{"compound": "monoclinic Ca3Al8IrO16", "space_group": "Cm, monoclinic", "method": "DFT-r2SCAN", "remark": "the magnetic order is undecided", "net magnetic moment [μB per atom]": 0.11}
{"compound": "tetragonal Ta8Mo", "space_group": "I4/mmm, tetragonal", "method": "DFT-r2SCAN", "density [g/cm³]": 16.06, "energy above competing phases [meV/atom]": 17, "cohesive energy [eV/atom]": 7.74, "states at Fermi level [per eV per atom]": 1.11}
{"compound": "Co8Ni", "space_group": "I4/mmm", "method": "DFT-r2SCAN", "density [g/cm³]": 9.04, "energy above competing phases [meV/atom]": 18, "cohesive energy [eV/atom]": 4.71, "states at Fermi level [per eV per atom]": 0.75}
{"compound": "CaLa2SnO6", "space_group": "R3", "system": "(0001) surface", "method": "DFT-r2SCAN", "remark": "may be polar", "surface energy [J/m²]": 1.08}
{"compound": "orthorhombic Ca2ScO3", "space_group": "Immm, orthorhombic", "system": "aluminum at an interstitial site", "method": "DFT-r2SCAN", "remark": "with the framework broken", "binding energy of one added Al atom [eV]": -5.72}
{"compound": "rhombohedral Mg2CdTeO6", "space_group": "R3, rhombohedral", "method": "DFT-HSE06", "net magnetic moment [μB per atom]": 0.00}
{"compound": "cubic Sr6SnO8", "space_group": "Fm-3m, cubic", "method": "DFT-r2SCAN", "electronic permittivity by r2SCAN": 3.34}
{"compound": "rhombohedral Ag3SF", "space_group": "R3, rhombohedral", "method": "DFT-r2SCAN", "calculated band gap [eV]": 0.67}
{"compound": "ilmenite-type NaNbO3", "space_group": "R-3", "lab value": "volume = 12.83 Å³/atom (diffraction)", "method": "DFT-HSE06", "volume [Å³ per atom]": 12.9}
{"compound": "Cd8Si8Sb15Te", "space_group": "C2", "method": "DFT-PBEsol", "bulk modulus [GPa]": 47}
{"compound": "orthorhombic AgAsS", "space_group": "Pnma, orthorhombic", "system": "arsenic interstitial", "method": "the study of a defect (r2SCAN, against HSE06's band edges)", "defect's formation energy in mid-gap, under the growth that favours it [eV]": 1.66, "interstitial's formation energy in mid-gap, from its element [eV]": 1.66}
{"compound": "tetragonal In2AlP3", "space_group": "I-4m2, tetragonal", "system": "(116) facet", "method": "r2SCAN+rVV10", "ionization potential [eV]": 5.63}
{"compound": "monoclinic CaSm2Mo4O16", "space_group": "C2/c, monoclinic", "method": "DFT-HSE06", "remark": "4f moments left out", "net magnetic moment [μB per atom]": 0.00}
{"compound": "monoclinic InNbO4", "space_group": "P2/c, monoclinic", "method": "PBE0", "calculated least direct gap [eV]": 5.78, "density [g/cm³]": 6.26, "energy above competing phases [meV/atom]": -44}
{"compound": "triclinic Hf3SnO8", "space_group": "P-1, triclinic", "method": "HSEsol", "calculated band gap [eV]": 5.06}
{"compound": "monoclinic MgZn2Te3", "space_group": "Cc, monoclinic", "system": "zinc interstitial", "method": "r2SCAN+rVV10, against HSE06's band edges", "defect's donor level, below the conduction-band bottom [eV]": 1.37, "defect's deepest level, from the nearer band edge [eV]": 1.22}
{"compound": "tetragonal CuGeAs2", "space_group": "I-42d, tetragonal", "method": "r2SCAN+rVV10", "formation energy [eV per atom]": -0.01}
{"compound": "hexagonal Pd2Sn3", "space_group": "P63/mmc, hexagonal", "method": "DFT-r2SCAN", "density [g/cm³]": 8.79, "energy above competing phases [meV/atom]": 3, "cohesive energy [eV/atom]": 4.00, "states at Fermi level [per eV per atom]": 0.30}
{"compound": "CoMnN2", "space_group": "R3m", "method": "DFT-r2SCAN", "density [g/cm³]": 5.75, "energy above competing phases [meV/atom]": 103, "cohesive energy [eV/atom]": 4.58, "states at Fermi level [per eV per atom]": 0.31}
{"compound": "rhombohedral PrMg2Ni8Pd", "space_group": "R-3m, rhombohedral", "system": "(0001) facet", "method": "DFT-r2SCAN", "adsorption energy of H2O by r2SCAN [eV]": -0.91, "adsorption energy of NH3 by r2SCAN [eV]": -1.06, "adsorption energy of H2O less that of NH3 by r2SCAN [eV]": 0.153}
{"compound": "Sr2AuN", "space_group": "Cmcm", "method": "DFT-r2SCAN", "formation energy [eV per atom]": -0.75}
{"compound": "monoclinic AgRhS2", "space_group": "P21/m, monoclinic", "system": "neutral sulfur vacancy", "method": "DFT-r2SCAN", "change of the net moment by a vacancy [μB]": 0.00}
{"compound": "CsNa5Bi2", "space_group": "P3m1", "method": "r2SCAN+rVV10", "formation energy [eV per atom]": -0.47}
{"compound": "O3-NaCrO2", "space_group": "R-3m", "system": "gap: own, wavelength: 589, thickness: 500", "method": "r2SCAN+U with independent particles and r2SCAN+U's gap", "absorption coefficient at 589 nm [per μm]": 0.00, "limiting solar efficiency of a film 500 nm thick [%]": 0.9, "electronic permittivity by independent particles": 4.26, "Abbe number": 18.3}